formula & space group & case & theory & remark & result & measured \\
\hline
orthorhombic Al$_3$B$_4$Sb$_5$As$_2$ & No. 44 & - & r²SCAN+rVV10 & doubtful: it includes the strain energy of another functional's geometry & energy of formation 0.2 eV/atom & - \\
orthorhombic RbCN & No. 59 & same cell size and shape as KCN & HSE & - & calculated band gap 6.6 eV & - \\
orthorhombic ZnSnSCl$_2$ & No. 63 & +1.6% uniaxial deformation along [001] & HSE & - & calculated band gap 3.1 eV & - \\
NaH6PO6 & P212121 & at 2.5 GPa & DD-r²SCANH & - & calculated smallest direct gap 10.49 eV & - \\
monoclinic Sc$_2$Nb$_2$Fe$_2$SiGe$_3$ & No. 8 & - & r²SCAN & - & lattice constant a 9.949 Å; lattice constant b 3.813 Å; lattice constant c 9.423 Å; density 6.655 g/cm³; mean distance to the nearest neighbour 2.446 Å; β of the conventional cell 117.8 ° & - \\
Cd3Mg3S4Se2 & C2/m & - & GGA-PBEsol & - & calculated smallest direct gap 0.996 eV & - \\
tetragonal FeAlO$_4$ & No. 109 & - & CHGNet 0.3.0 (machine-learned potential) & without LO-TO splitting & top optical phonon 729 cm-1 & - \\
β-GaSe & No. 194 & +1% uniaxial deformation along [11$\bar{2}$0] & HSE06+D3 & - & calculated smallest direct gap 1.840 eV; energy relative to the unstrained cell 1.099 meV/atom; uniaxial stress, positive in tension 0.898 GPa & unstrained GaSe (P63/mmc): smallest direct gap = 1.97 eV (powder, diffuse reflectance) \\